First-principles data

LuSeO3F (P-1) / r2SCAN meta-GGA / lattice constant a: 4.291 Å / lattice constant b: 6.447 Å / lattice constant c: 6.831 Å / density: 5.715 g/cm³ / mean distance to the nearest neighbour: 1.853 Å / shortest distance from O to its first shell of neighbours: 1.676 Å [expt.: a = 6.45, b = 6.846, c = 4.281 Å (295 K, powder X-ray diffraction, on the paper's own axes)]
MgGaSiN3 (Cc), (001)-plane biaxial strain: -1% / HSE06 hybrid DFT / lattice constant a: 9.404 Å / lattice constant b: 5.437 Å / lattice constant c: 5.010 Å / density: 4.256 g/cm³ / mean distance to the nearest neighbour: 1.808 Å / shortest distance from Si to its first shell of neighbours: 1.705 Å
BaNbP2O8 (P-3m1) / r2SCAN meta-GGA / lattice constant a: 5.245 Å / lattice constant c: 7.404 Å / density: 3.956 g/cm³ / mean distance to the nearest neighbour: 1.682 Å
Mg2Ge2Se3Te3 (Cm), -2% biaxial strain in the (001) plane / r2SCAN+rVV10 / lattice constant a: 16.81 Å / lattice constant b: 3.989 Å / lattice constant c: 7.935 Å / density: 5.093 g/cm³ / mean distance to the nearest neighbour: 2.623 Å / shortest distance from Se to its first shell of neighbours: 2.521 Å
Cu2HgSiS4 (I-42m) / HSE06 hybrid DFT / lattice constant a: 5.472 Å / lattice constant c: 10.42 Å / density: 5.150 g/cm³ / mean distance to the nearest neighbour: 2.241 Å / shortest distance from Hg to its first shell of neighbours: 2.566 Å / longest distance from Hg to its first shell of neighbours: 2.566 Å [expt.: Cu2HgSiS4 (orthorhombic, Pmn21): density = 5.2271 g/cm³ (X-ray density)]
Se (selenium) (Cmme), 1.5 GPa / r2SCAN+D3(BJ) / lattice constant a: 4.131 Å / lattice constant b: 9.996 Å / lattice constant c: 5.272 Å / density: 4.819 g/cm³ / mean distance to the nearest neighbour: 2.154 Å / shortest distance from Se to its first shell of neighbours: 2.154 Å [expt.: Se (gray (metallic), hexagonal, P3121) at ambient pressure: density = 4.81 g/cm³ (293 K)]
MnGe2 (P4/mmm), ferromagnetic (001) sheets with alternating magnetization / DFT (PBEsol) / lattice constant a: 2.846 Å / lattice constant c: 5.351 Å / density: 7.670 g/cm³ / mean distance to the nearest neighbour: 2.470 Å
Ga3AsTe3 (R3m), 3 GPa / DFT (PBEsol) / lattice constant a: 9.749 Å / lattice constant c: 6.033 Å / density: 6.690 g/cm³ / mean distance to the nearest neighbour: 2.808 Å / shortest distance from Ga to its first shell of neighbours: 2.884 Å / longest distance from Ga to its first shell of neighbours: 3.210 Å
ScZrBi (I4/mmm), (110)-plane biaxial strain: -3% / r2SCAN meta-GGA / lattice constant a: 4.226 Å / lattice constant c: 15.72 Å / density: 8.175 g/cm³ / mean distance to the nearest neighbour: 2.923 Å / shortest distance from Bi to its first shell of neighbours: 2.930 Å / longest distance from Bi to its first shell of neighbours: 3.101 Å
MnFe2Sn3 (Cmmm) / r2SCAN meta-GGA / lattice constant a: 5.341 Å / lattice constant b: 9.332 Å / lattice constant c: 4.528 Å / density: 7.693 g/cm³ / mean distance to the nearest neighbour: 2.692 Å
C3H9ClSi (P21/m), at 8 GPa / HSE06+D3 / lattice constant a: 5.498 Å / lattice constant b: 6.767 Å / lattice constant c: 5.905 Å / density: 1.643 g/cm³ / mean distance to the nearest neighbour: 1.207 Å / shortest distance from H to its first shell of neighbours: 1.081 Å [expt.: C3H9ClSi (P21/m): a = 6.292, b = 7.735, c = 6.745 Å (single crystal, 157 K, single-crystal X-ray diffraction, on the paper's own axes)]
C8H12S4 (P-1), at 0.5 GPa / HSE06+D3 / lattice constant a: 6.482 Å / lattice constant b: 6.631 Å / lattice constant c: 6.899 Å / density: 1.508 g/cm³ / mean distance to the nearest neighbour: 1.247 Å / shortest distance from S to its first shell of neighbours: 1.354 Å
ordered CsBa0.5Sr0.5TeF (P4mm), 4.5 GPa / HSE06 hybrid DFT / lattice constant a: 4.724 Å / lattice constant c: 10.43 Å / density: 5.593 g/cm³ / mean distance to the nearest neighbour: 2.995 Å / shortest distance from Ba to its first shell of neighbours: 2.639 Å / longest distance from Ba to its first shell of neighbours: 2.639 Å
Ca4AgSnN2 (Amm2), ε_[001] = +1.2%, uniaxial / r2SCAN meta-GGA / lattice constant a: 4.947 Å / lattice constant b: 3.539 Å / lattice constant c: 19.65 Å / density: 4.005 g/cm³ / mean distance to the nearest neighbour: 2.489 Å / shortest distance from Ca to its first shell of neighbours: 2.383 Å
Cu2AsCl (P3m1) / r2SCAN meta-GGA / lattice constant a: 3.388 Å / lattice constant c: 6.878 Å / density: 5.766 g/cm³ / mean distance to the nearest neighbour: 2.368 Å / shortest distance from Cl to its first shell of neighbours: 2.258 Å / longest distance from Cl to its first shell of neighbours: 2.511 Å
FrNa2LiCu2P2 (C2/m), 1 GPa / DFT (PBEsol) / lattice constant a: 9.150 Å / lattice constant b: 5.302 Å / lattice constant c: 7.728 Å / density: 4.383 g/cm³ / mean distance to the nearest neighbour: 2.607 Å / shortest distance from P to its first shell of neighbours: 2.215 Å
δ-NbNi3, ε_[100] = -1%, uniaxial / r2SCAN meta-GGA / lattice constant a: 4.173 Å / lattice constant b: 5.075 Å / lattice constant c: 4.528 Å / density: 9.316 g/cm³ / mean distance to the nearest neighbour: 2.508 Å / shortest distance from Ni to its first shell of neighbours: 2.497 Å [expt.: NbNi3 (Pmmn): a = 4.25, b = 5.11, c = 4.54 Å (diffraction, on the paper's own axes)]
Ti4Mn3Rh (P4/mmm) / r2SCAN meta-GGA / lattice constant a: 2.987 Å / lattice constant c: 12.03 Å / density: 7.103 g/cm³ / mean distance to the nearest neighbour: 2.565 Å / shortest distance from Mn to its first shell of neighbours: 2.528 Å / longest distance from Mn to its first shell of neighbours: 2.595 Å
Cs2HfBr5I (I4mm), (110)-plane biaxial strain: -1% / HSE06 hybrid DFT / lattice constant a: 7.984 Å / lattice constant c: 11.18 Å / density: 4.527 g/cm³ / mean distance to the nearest neighbour: 2.931 Å / shortest distance from Cs to its first shell of neighbours: 3.956 Å / longest distance from Cs to its first shell of neighbours: 4.004 Å
La4CoAg2 (C2/m) / DFT (PBEsol) / lattice constant a: 12.81 Å / lattice constant b: 5.015 Å / lattice constant c: 6.084 Å / density: 7.405 g/cm³ / mean distance to the nearest neighbour: 2.770 Å / β of the conventional cell: 107.7 °
C12H12S4 (P21/c), 2 GPa / r2SCAN+D3(BJ) / lattice constant a: 6.039 Å / lattice constant b: 13.34 Å / lattice constant c: 12.63 Å / density: 1.861 g/cm³ / mean distance to the nearest neighbour: 1.237 Å / shortest distance from C to its first shell of neighbours: 1.087 Å
PtNi4 (I4/m) / DFT (PBEsol) / lattice constant a: 5.644 Å / lattice constant c: 3.577 Å / density: 12.53 g/cm³ / mean distance to the nearest neighbour: 2.475 Å / shortest distance from Ni to its first shell of neighbours: 2.461 Å / longest distance from Ni to its first shell of neighbours: 2.564 Å
Ba2Mg4GaSn3 (P-4m2) / r2SCAN meta-GGA / lattice constant a: 4.826 Å / lattice constant c: 12.19 Å / density: 4.665 g/cm³ / mean distance to the nearest neighbour: 3.041 Å / shortest distance from Ga to its first shell of neighbours: 2.881 Å / longest distance from Ga to its first shell of neighbours: 2.881 Å
ordered CuBS1.5Se0.5 (Pc), ε_[100] = +3%, uniaxial / r2SCAN meta-GGA / lattice constant a: 5.960 Å / lattice constant b: 7.104 Å / lattice constant c: 5.855 Å / density: 4.498 g/cm³ / mean distance to the nearest neighbour: 2.045 Å / shortest distance from S to its first shell of neighbours: 1.943 Å